Computed values

[PET-OMat-S (machine-learned potential)] CaFe2Si2 (I4/mmm, no. 139), -1% uniaxial strain along [100]: volume = 15 Å³/atom
[DFT (r2SCAN)] V2Cr3 (I4/mmm, no. 139), +1% biaxial strain in the (110) plane, other dimensions held (remark: without LO-TO splitting): top optical phonon = 335 cm-1
[PET-MAD-S 1.6 (machine-learned potential)] RaPdBr6 (R-3m, no. 166) (remark: without LO-TO splitting): top optical phonon = 223 cm-1
[rigid-ion Morse (force field)] GeSiO4 (Cmmm): volume = 9 Å³/atom
[DFT (r2SCAN)] BaPbS2 (Pm, no. 6), on the lattice of BaSnS2 (remark: without LO-TO splitting): top optical phonon = 253 cm-1
[DFT-PBEsol] Ti10CdIn (C2/m), -1% uniaxial strain along [100]: lowest optical phonon at the zone centre (negative if imaginary) = 77.11 cm⁻¹
[rMS-RPBEl] VPd (Pmma, no. 51): density of states within about 0.2 eV of the Fermi level = 1.218 states/eV per atom, mean Fermi velocity = 2.829 10⁵ m/s
[PET-MAD-S 1.6+D3(BJ) (machine-learned potential)] YAlF6 (Fm-3m, no. 225): shear modulus (Hill average) = 43.24 GPa, Young's modulus (Hill average) = 113.0 GPa, elastic constant C11 = 253.4 GPa, elastic constant C12 = 19.25 GPa, elastic constant C44 = 18.83 GPa, Poisson's ratio (Hill average) = 0.306
[DFT (r2SCAN)] ZrTiSi2 (Amm2, no. 38): density = 4.973 g/cm³, mean distance to the nearest neighbour = 2.529 Å, mean distance from Zr to its 7 nearest neighbours = 2.723 Å, mean distance from Ti to its 7 nearest neighbours = 2.713 Å
[DFT-PBEsol] Cs2SiCl5Br (I4mm, no. 107) (remark: without LO-TO splitting): top optical phonon = 410 cm-1
[ωB97X] ilmenite-type MgGeO3 (R-3), +1% uniaxial strain along [0001]: calculated band gap = 11.1 eV; vs experiment: unstrained MgGeO3 (Pbca): optical gap = 5.68 eV (polycrystal, 295 K, diffuse reflectance)
[hybrid DFT (HSE06)] Zr2N2Se (P-3m1): calculated smallest direct gap = 2.503 eV
[hybrid DFT (HSE06)] ZnSbAs (P3m1): bulk modulus = 57 GPa
[OFR2] HfTa3C2As2 (P3m1): density of states within about 0.2 eV of the Fermi level = 0.246 states/eV per atom
[DD-r²SCANH] Cd2HgSe3 (Cmc21, no. 36): calculated smallest direct gap = 1.182 eV
[HSE06+D3(BJ)] Ta2CSeS (Cm, no. 8): volume = 16 Å³/atom
[MACE-MPA-0 (machine-learned potential)] Pb4CdSTe4 (R-3m, no. 166), +3% uniaxial strain along [1-100], other dimensions held: lowest optical phonon at the zone centre (negative if imaginary) = -32.99 cm⁻¹
[DFT (LDA)] Pt2NiSi6 (P-3m1, no. 164): energy of formation = -0.5 eV/atom
[DFT (r2SCAN)] TaAsO5 (P4/nmm, no. 129): volume = 13 Å³/atom
[hybrid DFT (HSE06)] Ba3SrAg4Se6 (Cm, no. 8), -1.5% biaxial strain in the (100) plane: lowest optical phonon at the zone centre (negative if imaginary) = 39.10 cm⁻¹
[r²SCAN+rVV10] ZrFePt2 (C2/m, no. 12): net moment = 0.5 μB/atom
[r²SCAN+D4] In2C3N6 (C2/m, no. 12), +3% uniaxial strain along [100], other dimensions held: energy relative to the unstrained cell = 4.085 meV/atom, uniaxial stress, positive in tension = 3.554 GPa
[DFT-PBEsol] Sr2Bi2O2S3 (C2/m, no. 12): lowest optical phonon at the zone centre (negative if imaginary) = 54.68 cm⁻¹, mean electronic relative permittivity = 8.153, long-wavelength refractive index (mean over directions) = 2.855
[DFT (r2SCAN)] Sc3Bi2S (Immm, no. 71): density of states within about 0.2 eV of the Fermi level = 0.409 states/eV per atom